Calculated properties

- In9Ga4BiP12 (R3, rhombohedral): r2SCAN theoretical density 4.88 g/cc, ΔE vs. competing phases 31 meV per atom, atomization energy per atom 3.29 eV/atom
- YBiIn2S6 (Pmn21): r²SCAN+rVV10 computed bandgap energy 1.81 eV
- Fe2As (P4/nmm, tetragonal): r2SCAN net magnetic moment μ 0.00 μB/atom
- Cd2Pb3Bi(107) slab (I4_1/amd, tetragonal): r2SCAN work function 3.85 eV
- InZrN2 (R-3m, rhombohedral): r2SCAN formation enthalpy -0.72 eV/atom
- CoTe3(0001) slab (P-31m, trigonal), slab: large: r2SCAN adsorption energy of COOH calculated with the r²SCAN functional -0.46 eV, adsorption energy of HCOO calculated with the r²SCAN functional -0.51 eV, r2SCAN adsorption energy difference (COOH minus HCOO) 0.05 eV
- GaSiTe (P6_3mc, hexagonal): r²SCAN+D4 net magnetic moment μ 0.00 μB/atom
- Cs4Rb6K4Si4Te3F24 (R-3m): r2SCAN theoretical density 3.35 g/cc, ΔE vs. competing phases 18 meV per atom, atomization energy per atom 4.24 eV/atom
- Li4Sc3Zr7Ir8Cu3Sn6Sb4(11-1) slab (Cm, monoclinic): r2SCAN (remark: may be polar) surface energy γ 1.64 J/m2
- HfAs2O7 (P2_1/c, monoclinic), neutral O vacancy, at the O-rich extreme: r2SCAN formation energy 2.44 eV
- Ni5Pt3 (P4/mmm, tetragonal): r2SCAN net magnetic moment μ 0.64 μB/atom
- Zr2GaN (P6_3/mmc, hexagonal): r²SCAN+rVV10 theoretical density 6.91 g/cc, atomization energy per atom 6.26 eV/atom, N(EF) 0.304 per eV per atom
- SrGaPO (R3m, rhombohedral): the study of doping limits (r²SCAN+rVV10, against HSE06's band edges) p-type doping limit above the VBM 0.13 eV, depth of the n-type pinning level below the bottom of the conduction band -0.02 eV, min(n-type doping limit below CBM, p-type doping limit above VBM) -0.02 eV
- TlIn4Al6IrO18 (P-31m, trigonal): r²SCANh computed band-gap energy (incl. SOC) 1.52 eV, theoretical density 6.73 g/cc, ΔE vs. competing phases 68 meV per atom
- Ni7Pt24Bi (Pm-3m, cubic): r2SCAN (remark: the magnetic order is undecided) maximum local magnetic moment 1.22 μ_B, Js 0.13 T, abs(P(EF)) 3 %, min(E_non-FM) − EFM -13 meV per magnetic atom
- CaIrIn4 (Pmma): r2SCAN formation enthalpy -0.47 eV/atom
- BSF(10-13) slab (P3c1, trigonal): r²SCAN+rVV10 (remark: may be polar) surface energy γ 0.33 J/m2
- Cu2ZnSnS4 (I-42m): r²SCAN+rVV10 volume per atom 19.6 Å3/atom; vs observed: Cu2ZnSnS4 (I-4): volume = 20.02 Å³/atom (293 K, diffraction)
- La5Th3Ge6 (R3), (13-41) surface: r2SCAN surface energy γ 1.06 J/m2
- HfTa2C3 (Immm, orthorhombic): HSE06 computed bandgap energy 0.00 eV
- KPt6Si4 (P6/mmm, hexagonal): r2SCAN formation enthalpy -0.53 eV/atom
- Co10Sb3 (P63/mmc): r2SCAN volume per atom 14.7 Å3/atom
- Rh2Si3Te3 (R-3): r²SCAN+rVV10 formation enthalpy -0.42 eV/atom
- Si15O8N14 (Cc): HSE06 computed bandgap energy 5.84 eV